C26H12N4S2 (P-1): calculated and measured properties

Volume: calculated: r2SCAN+rVV10 10.79 Å³/atom | expt.: 11.65 Å³/atom (279 K, diffraction)